First-principles data

At the GGA-PBE level, C14 Mn2Nb (-1% uniaxial strain along [11-20]) shows a theoretical band-gap energy of 0.0 eV.
At the HSE level, W2SSe3 in P3m1 shows a theoretical band-gap energy of 1.4 eV.
According to GGA-PBEsol, orthorhombic Pb2Se2SnTe in No. 44 (remark: doubtful: the gap is so narrow that the bands may be crossed or inverted) has a theoretical band-gap energy of 0.0 eV.
At the GGA-PBEsol level, orthorhombic Ge2PdPt in No. 31 shows a theoretical band-gap energy of 0.0 eV.
At the r2SCANh level, rhombohedral GaLuO3 in No. 146 (on the lattice of GaScO3) shows a theoretical band-gap energy of 5.1 eV.
According to GGA-PBEsol, monoclinic P2W has a theoretical band-gap energy of 0.0 eV. In experiments on P2W (Cmc21), the band gap is 0 eV (a metal, no gap).
According to PBE0@PBE, tetragonal GaLiS2 in No. 115 has a theoretical band-gap energy of 4.0 eV. When GaLiS2 (Pna21) is measured, the band gap is 3.93 eV (300 K, optical absorption).
According to rev-vdW-DF2, tetragonal MgO2Sn in No. 99 has a theoretical band-gap energy of 1.6 eV.
According to WC, cubic Ga3N4Y in No. 221 has a theoretical band-gap energy of 0.0 eV.
At the GW (G0W0 from PBE) level, CaMgGe in F-43m shows a theoretical band-gap energy of 1.1 eV.
According to LDA, trigonal CGeOSr in No. 156 has a theoretical band-gap energy of 1.0 eV.
At the PW91 level, triclinic AlGaInP3 in No. 1 shows a theoretical band-gap energy of 1.5 eV.
At the PBE+D3 level, tetragonal LiO2Sb in No. 99 shows a theoretical band-gap energy of 1.2 eV.
According to HSEsol, rhombohedral Ge2Si3 in No. 166 has a theoretical band-gap energy of 1.0 eV.
At the HSE06@PBE level, orthorhombic GeO8Si2Sn in No. 71 (at 9 GPa) shows a theoretical band-gap energy of 4.9 eV.
According to HSEsol, SnSi4 in Cm (-2.4% biaxial strain in the (001) plane) has a theoretical band-gap energy of 0.2 eV.
According to GGA-PBEsol, Ag3AsO4 in P-43n (on the lattice of Ag3PO4) has a theoretical band-gap energy of 0.0 eV. As measured, unstrained Ag3AsO4 (P-43n) has a band gap of 1.55 eV (powder, diffuse reflectance).
At the GGA-PBE level, rhombohedral Ag2AlCu2 in No. 160 shows a theoretical band-gap energy of 0.0 eV.
According to PW91, trigonal AlAs6Ga5 in No. 156 (-2.4% biaxial strain in the (0001) plane) has a theoretical band-gap energy of 0.9 eV.
According to HSE06@PBE, NaLiNb2O6 in R3 (-2.4% uniaxial strain along [0001]) has a theoretical band-gap energy of 5.2 eV.
At the HSE level, monoclinic O4SnZr in No. 5 (on the lattice of GeSnO4) shows a theoretical band-gap energy of 4.3 eV.
At the HSEsol level, a sheet of GeSb2Se4 (remark: doubtful: the step to a band edge, which was taken from another method's bands, may not hold here) shows a theoretical band-gap energy of 0.3 eV.
At the r2SCAN+rVV10 level, orthorhombic CdPbSSe in No. 38 shows a theoretical band-gap energy of 0.0 eV.
According to LDA, wurtzite SiGe in P63mc (-1.2% uniaxial strain along [11-20]) has a theoretical band-gap energy of 0.3 eV. As measured, Si0.5Ge0.5 (alloy, amorphous) has an optical gap of 1.43 eV (film, hydrogenated a-Si,Ge:H, about 50 at.% Ge, magnetron sputtered, Tauc plot).
According to PBE+D3(BJ), Au2CdInSn in P-6m2 has a theoretical band-gap energy of 0.0 eV.
At the HSE level, Bi2FeAlO6 in R-3 (-1% biaxial strain in the (0001) plane) shows a theoretical band-gap energy of 3.0 eV.
According to GGA-PBE, monoclinic HfSi3Zr in No. 9 (-3.6% biaxial strain in the (001) plane) has a theoretical band-gap energy of 0.0 eV.
According to optB88-vdW, Ni2STe in Cm has a theoretical band-gap energy of 0.0 eV.
According to r²SCAN, rhombohedral GaO3Sc in No. 155 has a theoretical band-gap energy of 4.6 eV.
At the PBE+D3(BJ) level, trigonal BLiSe2 in No. 156 (on the lattice of LiBS2) shows a theoretical band-gap energy of 0.0 eV.
At the PBEsol0 level, cubic Al3GaN4 in No. 215 shows a theoretical band-gap energy of 5.3 eV. When Al0.75Ga0.25N (alloy, wurtzite, P63mc) is measured, the band gap is 5.25 eV (film, 300 K, deep-UV photoluminescence).
According to r²SCAN, Cr2HF in P-4m2 (at 1.5 GPa) (remark: not the ground state) has a theoretical band-gap energy of 0.0 eV.